DFT results

crystal	space group	system	functional	remark	computed lowest direct bandgap [eV]	experimental value
ZrHf₂SiO₈	I4̄m2	-0.75% biaxial strain parallel to (001)	HSE	-	5.929	-
TlI	-	ultrathin sheet	r2SCAN+rVV10	-	3.139	-
ZnCd₃Cl₈	-	ultrathin sheet	AM05	-	4.303	-
HfPbO₃	I4/m	-	GGA-PBE	-	2.456	HfPbO3 (perovskite, Pbam): band gap = 3.4 eV (optical measurement)
B₂NP	R3m	+3% biaxial strain parallel to (0001)	GW (G0W0@PBE)	-	2.188	-
Ge₂SbAsTe₅	P3m1	-0.8% biaxial strain parallel to (0001)	HSE06@PBE	doubtful: the step to a band edge, which was taken from another method's bands, may not hold here	0.431	-
Sn₂PbBaO₆	Pmm2	-	PBEsol+U	-	1.641	-
alpha-PbO2-type TiO₂	-	-	GFN1-xTB (tight binding)	-	2.036	TiO2 (anatase, I41/amd): smallest direct gap = 3.98 eV (experiment quoted from earlier work)
AlScN₂	R3̄m	-	GGA-PBEsol	-	2.523	-
MoWS₂Te₂	P3m1	-0.75% biaxial strain parallel to (0001)	PBE+D3(BJ)	doubtful: the gap is so narrow that the bands may be crossed or inverted	1.360	-
Hf₂BiLiO₆	C2/m	-0.8% biaxial strain parallel to (001)	HSE06@PBE	-	4.253	-
InSbSe₂Te	R3m	-	r2SCAN+D3(BJ)	-	1.111	-
InSc₃N₄	P4/mmm	-	GW (G0W0@PBE)	-	1.214	-
Zn₃MgO₄	P3m1	+1% biaxial strain parallel to (0001)	HSE06@PBE	-	2.868	Zn3MgO4 (alloy, P63mc): band gap = 3.83 eV (film, optical absorption)
CuYTe₂	P3m1	+1.2% biaxial strain parallel to (101̄0)	PBE0	-	2.746	-
ReSTe	F4̄3m	-	revPBE	doubtful: the gap is so narrow that the bands may be crossed or inverted	0.710	-
MoWS₄	-	ultrathin sheet	HSEsol	-	2.409	-
TiSe2	-	sheet, on the lattice of SnSe2	GGA-PBE	-	0.315	-
Sr2TiN2Br2	I4/mmm	at 5 GPa	HSE	-	1.356	-
BaHF	F4̄3m	-	DFT-LDA	-	3.474	-
Sr2GaSbO6	P4/mbm	-	HSE06@PBE	-	2.376	-
8H-ZnS	-	+1.2% biaxial strain parallel to (0001)	TPSS	-	2.252	unstrained ZnS (8H, P63mc): band gap = 3.83 eV
ZrHfSi₂O₈	Pmmm	-	HSEsol	-	3.398	-
PbHfSr₂O₆	Fm3̄m	-	revTPSS	-	2.757	-
RbKFBr	Pmmm	under an applied pressure of 3 GPa	GGA-PBEsol	-	4.740	-
Mo2SSe3	-	sheet, +3.2% uniaxial strain along a shortest lattice vector	HSE06@PBE	-	1.997	-
Hf₂Y₂O₅Se₂	I4/mmm	under an applied pressure of 4 GPa	PBE0	-	3.696	-
HfRb₂Cl₆	Fm3̄m	with the lattice vectors of Cs₂HfCl₆	WC	-	4.182	-
In₂BP₂As	Imm2	-	GGA-PBE	-	0.507	-
Ge₂Bi₂SeSTe₃	Cm	under an applied pressure of 4 GPa	GLLB-SC	-	0.488	-
Ga₅InSe₆	Cm	-	HSE06@PBE	-	1.522	-
WSeTe	-	sheet	GGA-PBEsol	-	1.430	-